At the r²SCAN level, tungsten molybdenum carbide (WMo2C3) [P-6m2] (uniaxially strained by +1% along [1-100]) shows a density of states N(E) averaged over approximately EF ± 0.2 eV of 0.186 states/eV per atom, a total energy per atom referenced to zero strain of 1.886 meV atom⁻¹ and a stress along the uniaxial loading direction (positive for tension) of 5.885 GPa.
At the PBEsol+D3(BJ) level, cadmium tin sulfide (Cd3SnS4) [Cmmm] shows a density of states N(E) averaged over approximately EF ± 0.2 eV of 0.144 states/eV per atom.
At the PBE level, L12 Ag3In (remark: doubtful) shows a density of states N(E) averaged over approximately EF ± 0.2 eV of 0.295 states/eV per atom.
According to SCAN, Li2Pb intermetallic [Fm-3m] (remark: doubtful) has a density of states N(E) averaged over approximately EF ± 0.2 eV of 0.598 states/eV per atom.
At the LDA level, HfRhSiP [P4/nmm] shows a density of states N(E) averaged over approximately EF ± 0.2 eV of 0.404 states/eV per atom.
According to r²SCAN, TaWO5 [Amm2] has a density of states N(E) averaged over approximately EF ± 0.2 eV of 0.408 states/eV per atom.
According to PBE, Zr2WC3 [I4/mmm] has a density of states N(E) averaged over approximately EF ± 0.2 eV of 0.370 states/eV per atom.
According to RPBE, barium hafnium zirconium telluride (Ba2HfZrTe6) [P-3m1] has a density of states N(E) averaged over approximately EF ± 0.2 eV of 0.358 states/eV per atom.
Experimentally, ZrN (Fm-3m) has a shear modulus of 160 GPa, a Young's modulus of 510 GPa (fcc), a C11 of 471 GPa (295 K, neutron scattering) and a C12 of 88 GPa (295 K, neutron scattering). According to r²SCAN, rock-salt ZrN [Fm-3m] has a density of states N(E) averaged over approximately EF ± 0.2 eV of 0.324 states/eV per atom, an average Fermi velocity of 10.46 10⁵ m/s, a Voigt–Reuss–Hill shear modulus of 159.8 GPa, a modulus of elasticity (Hill average) of 398.8 GPa, a C11 of 559.4 GPa and a C12 of 116.3 GPa.
At the PBE level, Zr2CN [R-3m] shows a density of states N(E) averaged over approximately EF ± 0.2 eV of 0.257 states/eV per atom and an average Fermi velocity of 8.044 10⁵ m/s.
According to LDA, A15 V3Pt [Pm-3n] (uniaxially strained by +3% along [001]) has a density of states N(E) averaged over approximately EF ± 0.2 eV of 1.418 states/eV per atom.
According to optB88-vdW, Pt2Mo-type VNi2 (uniaxially strained by -1% along [010]) has a density of states N(E) averaged over approximately EF ± 0.2 eV of 0.856 states/eV per atom and an average Fermi velocity of 3.498 10⁵ m/s.
According to LAK, MoCo3GeSi3 [R3] (remark: doubtful: the average over energy may be far from the value at the Fermi level itself, and can even change the other way) has a density of states N(E) averaged over approximately EF ± 0.2 eV of 0.685 states/eV per atom.
At the PBEsol level, copper zinc sulfide (CuZnS2) [P-4m2] shows a density of states N(E) averaged over approximately EF ± 0.2 eV of 0.676 states/eV per atom and an average Fermi velocity of 3.251 10⁵ m/s.
At the revPBE level, NbAu7 intermetallic [Im-3m] shows a density of states N(E) averaged over approximately EF ± 0.2 eV of 1.488 states/eV per atom.
At the r²SCAN level, zirconium titanium nitride (Zr2Ti3N5) [I4/mmm] shows a density of states N(E) averaged over approximately EF ± 0.2 eV of 0.406 states/eV per atom.